According to DFT-PBEsol, cubic rubidium trifluoromanganate (remark: in its own antiferromagnetic order) has a net magnetization of 0.00 μB/atom. According to SCAN, cadmium thiochromite thiospinel has a net magnetization of 0.86 μB/atom. Experimentally, CdCr2S4 (Fd-3m) has a saturation moment per atom of 0.793 μB (spinel, single crystal, 4.2 K, vapor transport grown). At the vdW-DF-cx level, Ca3Fe2Si3O12 garnet (remark: in its own antiferromagnetic order) shows a net magnetization of 0.00 μB/atom. According to r2SCAN+D3, GaV4S8 (space group #216) has a net magnetization of 0.38 μB/atom. Experimentally, it has a saturation moment per atom of 0.062 μB. According to revTPSS, CdCl2-type CoCl2 (space group R-3m) (remark: it relaxed far from the starting structure) has a net magnetization of 1.00 μB/atom. At the AM05 level, fcc strontium shows a net magnetization of 0.00 μB/atom. At the DFT-PBEsol level, iron diiodide (FeI2) (space group #164) (remark: in its own antiferromagnetic order) shows a net magnetization of 0.00 μB/atom. At the vdW-DF2 level, tetragonal triuranium silicide (remark: in its own antiferromagnetic order) shows a net magnetization of 0.00 μB/atom. At the BLYP level, Sc2Al (space group #194) shows a net magnetization of 0.00 μB/atom. According to RPBE, FeSi-type chromium monosilicide has a net magnetization of 0.33 μB/atom. At the PBE0 level, cubanite (CuFe2S3) (space group #62) (remark: in its own antiferromagnetic order) shows a net magnetization of 0.00 μB/atom. According to DFT-HSE06, EuWO4 (space group I41/a) has a net magnetization of 1.17 μB/atom. According to rVV10, MgCu2-type HfMo2 has a net magnetization of 0.00 μB/atom. At the DFT-PBEsol level, CoGa3 (space group #136) shows a net magnetization of 0.00 μB/atom. At the revTPSS level, L10 iron platinum shows a net magnetization of 1.65 μB/atom. As measured, it has a net moment of 1.7 μB/atom. According to r2SCANh, Co2Al5 (space group #194) has a net magnetization of 0.00 μB/atom. At the rev-vdW-DF2 level, B2 YRh shows a net magnetization of 0.00 μB/atom. According to PBE0, URu2Si2 (space group #139) has a net magnetization of 0.53 μB/atom. According to AM05, PdCrO2 (space group R-3m) (remark: in its own antiferromagnetic order) has a net magnetization of 0.00 μB/atom. At the DFT (LDA) level, SrMn2As2 (space group #164) (remark: in its own antiferromagnetic order) shows a net magnetization of 0.00 μB/atom. At the rVV10 level, La5Ge3 (space group #193) shows a net magnetization of 0.00 μB/atom. At the SCAN level, lacunar spinel GaNb4S8 shows a net magnetization of 0.00 μB/atom. At the RPBE level, C15 HfV2 (space group Fd-3m) shows a net magnetization of 0.36 μB/atom. According to B3LYP, spinel LiTi2O4 (space group #227) has a net magnetization of 0.14 μB/atom.